Computed values

At the G0W0 with spin-orbit coupling level, ordered InTe0.5Se0.5 (space group P-6m2) shows a calculated bandgap of 0.80 eV. At the r2SCAN+rVV10 level, LaVGe3 (space group P63/mmc) shows an E_form of -0.67 eV per atom. At the r²SCAN level, Fe14 Ge1 In1 (space group P4/mmm) shows a cell volume per atom of 12.6 Å³/atom. At the HSE06 with spin-orbit coupling level, SrCu2As2 (space group I4/mmm) shows a HSE06 band gap reduction due to spin-orbit coupling of 0.00 eV. According to r²SCAN, the (31-1) surface of Zr2Nb2C3 (space group C2/m) has a ΔE_ads(CO) at the r²SCAN level of -2.389 eV. According to r2SCAN+rVV10, the Cd1 O1 Sr3(001) surface (space group P4/mmm) has a surface formation energy of 0.60 J/m2. According to r²SCAN, Mg7Al22O40 (space group Cm) has a net spin moment of 0.00 μB per atom. In experiments on Ca1 Li3 Mn1 N3 (R-3), the band gap is 1.19 eV (powder, diffuse reflectance). According to HSE06, Ca1 Li3 Mn1 N3 (space group R-3) has a calculated minimum direct energy gap of 2.77 eV. According to r2SCAN+rVV10, spinel HgIn2S4 has an E_form of -0.66 eV per atom. According to r²SCAN, a neutral Ca-site vacancy (VCa) in As2 Ca1 Rh1 (space group Cmcm) (under calcium-rich conditions) has a ΔEf of 3.65 eV. At the r2SCAN+rVV10 level, As4 Sn1 Sr4 (space group P-43n) shows a shear modulus of 24 GPa and an E-modulus of 62 GPa. According to r²SCAN, Ge1 Mg2 N4 Sn1 (space group Pc) (remark: no self-trapped carrier was found) has an EST (hole) of 0.00 eV. According to r2SCAN+U, In2 O7 V2 (space group Fd-3m) has a bulk modulus K of 216 GPa. According to the study of a defect in HSE06 (with r2SCAN+rVV10's lattice and size correction), Te-site As (AsTe) in ordered Mg0.5Hg0.5Te (space group R3m) has a donor ionisation energy EC − ED calculated with HSE06 of 0.86 eV, a defect acceptor charge transition level (CTL) relative to EV from the HSE06 hybrid functional of 0.17 eV and a deepest defect level from the nearest band edge (HSE06) of 0.17 eV. At the r²SCAN level, the (130) surface of CeSiO (space group Cmcm) shows a molecular NH3 adsorption energy (DFT, r2SCAN) of -0.86 eV. At the r²SCAN level, a neutral S-site vacancy (VS) in Cu3 Ga1 S4 (space group I-42m) (under sulfur-rich conditions) shows a ΔEf of 1.84 eV. At the r2SCAN+rVV10 level, Ba3 Li4 Si8 (space group C2/m) shows an E_form of -0.40 eV per atom. According to G0W0 from r2SCAN, before the exciton, cubic BaSnO3 (space group Pm-3m) has a calculated G0W0 band gap without excitonic effects of 2.95 eV. At the r²SCAN level, W7Mo (space group R-3m) shows a bulk modulus K of 315 GPa. According to r²SCAN, Ra4SrAu2O8 (space group I4/mmm) has a calculated density of 9.19 g/cc, a ΔE vs. competing phases of 51 meV atom⁻¹ and an atomization energy per atom of 4.41 eV per atom. According to r2SCANh, Cu8 Ga7 O16 Rh1 (space group C2/m) has a calculated bandgap of 2.23 eV. According to r²SCAN, Ge2 La1 Ni3 (space group P63/mmc) has an E_form of -0.58 eV per atom. At the r²SCAN level, a neutral Te vacancy in NaBiTe2 (space group R-3m) (Te-rich) shows a ΔEf of 2.10 eV. At the r²SCAN level, Au7 Ba4 F32 Sb1 (space group P1) shows an electronic part of the relative permittivity at the r²SCAN level of 2.55.